DFT results

When Ti₄CN₃ (space group #65) (+0.5% biaxial strain in the (100) plane) is calculated with GFN1-xTB (tight binding), the cell volume per atom is 9.4 Å3/atom.
We ran r2SCAN on ZrTi₂N₃ (space group #164) and found that its cell volume per atom is 10.3 Å3/atom.
We ran PBE+D3(BJ) on W₃MoS₈ (space group #44) and found that its cell volume per atom is 17.4 Å3/atom.
When YZnGaO₄ (space group #160) (+0.8% biaxial strain in the (10-10) plane) is calculated with PBEsol, the cell volume per atom is 12.3 Å3/atom.
When TaWMoP₃ (space group #187) (P-6m2 order with 14% unlike pairs) is calculated with r2SCAN, the cell volume per atom is 14.9 Å3/atom.
We ran MACE-MPA-0 (machine-learned potential) on Sn₂GeSiO₈ (space group #6) (+1.5% biaxial strain in the (001) plane) and found that its cell volume per atom is 10.8 Å3/atom.
When ZrWSe₈ (space group #89) is calculated with PET-OMat-S (machine-learned potential), the cell volume per atom is 23.0 Å3/atom.
When BaNiWSnO6 (space group F-43m) is calculated with PBEsol, the cell volume per atom is 12.5 Å3/atom.
We ran SevenNet-0 (machine-learned potential) on MgTiB₄ (space group #47) and found that its cell volume per atom is 8.9 Å3/atom.
We ran PET-OMat-S (machine-learned potential) on NiCu (space group #221) and found that its cell volume per atom is 11.2 Å3/atom.
When Sc₂GaN₃ (space group #164) (+2.4% biaxial strain in the (0001) plane) is calculated with r2SCAN, the cell volume per atom is 11.1 Å3/atom.
We ran non-SCC DFTB (tight binding) on β-quartz SiO₂ (+4.5% uniaxial strain along [1-100]) and found that its cell volume per atom is 13.2 Å3/atom. In experiments on unstrained SiO2 (P6222), the volume is 13.23 Å³/atom (diffraction).
We ran PBE on HfSnO₄ (space group #216) and found that its cell volume per atom is 30.0 Å3/atom.
We ran MACE-MPA-0+D3(BJ) (machine-learned potential) on KTaO3 (space group Pm-3m) (+3% uniaxial strain along [110]) and found that its cell volume per atom is 13.1 Å3/atom. In experiments on unstrained KTaO3 (Pm-3m), the volume is 12.69 Å³/atom (298 K, diffraction).
When Lu₃CuS₃Te₂ (space group #189) (-3% biaxial strain in the (10-10) plane) is calculated with MACE-MPA-0 (machine-learned potential), the cell volume per atom is 35.3 Å3/atom.
When WReS₂Se₂ (space group #187) is calculated with PBE+D3(BJ), the cell volume per atom is 18.7 Å3/atom.
We ran PBE on SnGe₂O₆ (space group #5) (+2% biaxial strain in the (010) plane) and found that its cell volume per atom is 16.1 Å3/atom.
We ran LDA on Pb₂SSe (space group #38) and found that its cell volume per atom is 25.3 Å3/atom.
We ran PBEsol on SrFe₂ZrO₆ (space group #123) (at 4 GPa) and found that its cell volume per atom is 10.0 Å3/atom.
We ran PBEsol on Pb₃ZrTi₂O₉ (space group #25) and found that its cell volume per atom is 13.3 Å3/atom.
We ran PBE on Cu₆InBi (space group #25) (+2.4% biaxial strain in the (001) plane) and found that its cell volume per atom is 15.8 Å3/atom.
When CdGeAs₂ (space group #38) (-2% biaxial strain in the (001) plane) is calculated with PBE, the cell volume per atom is 26.4 Å3/atom.
We ran CHGNet 0.3.0 (machine-learned potential) on Nb₃ZrCN₃ (space group #6) (-2.4% biaxial strain in the (001) plane) and found that its cell volume per atom is 11.1 Å3/atom.
When trigonal Mg₃Sb₂ (-3% biaxial strain in the (10-10) plane) is calculated with PW91, the cell volume per atom is 26.1 Å3/atom. In the lab, unstrained Mg3Sb2 (P-3m1) shows a volume of 26.18 Å³/atom (diffraction).